Calculated properties

- RuIr8(110) surface (I4/mmm, #139), t_film = 5.7 Å: HISS (remark: doubtful) DOS within ~0.2 eV of EF 0.888 states/eV per atom
- CoCu2Al2 (I4/mmm): PBEsol+SOC DOS within ~0.4 eV of EF 0.787 states/eV per atom, largest local magnetic moment (spin contribution) 1.450 μB, maximum absolute site-resolved orbital moment m_orb 0.105 μB
- TiTaNiAu(110) surface (P4mm, #99), t_film = 4.5 Å: PET-OMat-S (machine-learned potential) surface formation energy 1.87 J/m2
- MgGa2Te4(101) surface (I-42m, #121), t_film = 21.4 Å: r2SCAN+rVV10 EA 4.42 eV
- MgBeSi2As2P2 (C2): LDA (remark: doubtful: it includes the strain energy of another functional's geometry) E_mix (ref. MgBeSi2As4 and MgBeSi2P4, both I-4) 5.044 meV per atom
- 1T-palladium diselenide (P-3m1, #164), point defect Sn(Pd), 1/9 substitution: PBEsol (remark: doubtful: it includes the strain energy of another functional's geometry) ΔE_sub 0.32 eV
- Pt7Pd (Fm-3m, #225): HSE06 DOS within ~0.4 eV of EF 1.232 states/eV per atom
- ZrNi5Si (P4/mmm, #123), point defect Pt(Ni) (12-fold site), 1/20 substitution: HISS DOS within ~0.4 eV of EF 0.222 states/eV per atom
- theta-Al2Cu(101) surface, t_film = 7.5 Å: EAM (force field) surface formation energy 1.22 J/m2
- BaCuBi(110) surface (I4_1md, #109), t_film = 6.6 Å: r2SCAN E_vac − E_VBM 3.49 eV
- AgO (silver monoxide) (P4_2/mmc, #131): r2SCAN a 3.235 Å, c lattice constant 5.547 Å, volumetric mass density 7.086 g/cm³, average nearest-neighbor distance ⟨dNN⟩ 2.131 Å, average nearest-neighbor distance around Ag (CN = 4) 2.131 Å; vs experiment: AgO (P21/c): density 7.44 g/cm³ (298 K)
- YSc2InN4 (Pmmm, #47): rSCAN theoretical maximum gap around the Fermi energy 1.067 eV, theoretical gap between the highest occupied and lowest unoccupied levels 1.067 eV
- Ge7S2Se2Te3 (Cm, #8), point defect Ga(Ge) (site 6 of 7), 1/28 substitution: r2SCAN a 7.720 Å, lattice constant b 3.991 Å, c lattice constant 22.93 Å, average distance from the dopant site to its 6 nearest neighbors 2.888 Å, relative change in volume per atom -0.446 %
- Sr2NiZn2P3 (P63/mmc), Cu substituting for Zn, 1 in 12: r2SCAN (remark: doubtful: two programs disagree under PBEsol) net spin magnetization integrated over the cell 2.112 μB
- ZrTiAs2 (P-3m1, #164): r2SCAN elastic tensor component C33 217.0 GPa, elastic tensor component C44 114.6 GPa, νH 0.251, polycrystalline longitudinal sound velocity 5.954 km s⁻¹, aggregate shear-wave velocity VS 3.433 km s⁻¹, Debye temperature from elastic wave velocities 426.1 K
- NaSr3Sb2H(100) surface (Immm, #71), t_film = 11.8 Å: SevenNet-0 (machine-learned potential) surface formation energy 0.56 J/m2
- 6R-tantalum(IV) sulfide (R3m, #160): PBEsol DOS within ~0.4 eV of EF 0.513 states/eV per atom
- Bi2SiO5 (bismuth metasilicate) (Cmc2_1, #36): HSE06 volumetric mass density 7.767 g/cm³, average nearest-neighbor distance ⟨dNN⟩ 1.882 Å, a 15.30 Å, lattice constant b 5.488 Å, c lattice constant 5.357 Å, average nearest-neighbor distance around Si (CN = 4) 1.634 Å; vs experiment: a = 15.19, c = 5.314 Å (on the paper's own axes)
- InGa2TeSSe (Cm, #8): PET-OMat-S+D3(BJ) (machine-learned potential) incompressibility 25 GPa
- Ba2ZnAsSb (P2_1/m, #11): MACE-MPA-0 (machine-learned potential) polycrystalline shear modulus in the Voigt-Reuss-Hill approximation 14.21 GPa, VRH Young's modulus 36.37 GPa, νH 0.280
- Sc3Pt2Al (Immm, #71): PET-OMat-S (machine-learned potential) ΔEf -1.01 eV/atom
- WMoS2Te2 (P2_1/m, #11), point defect I(S) (next to 3 W), 1/8 substitution: rVV10 DOS within ~0.4 eV of EF 0.400 states/eV per atom
- Ba3Al2GeSi (C2/c, #15): LDA DOS within ~0.4 eV of EF 0.495 states/eV per atom
- Y5NiAu4 (P4/mmm, #123): SevenNet-l3i5 (machine-learned potential) elastic tensor component C11 105.3 GPa, elastic tensor component C12 69.93 GPa, elastic tensor component C13 71.47 GPa, elastic tensor component C33 108.9 GPa, elastic tensor component C44 -53.06 GPa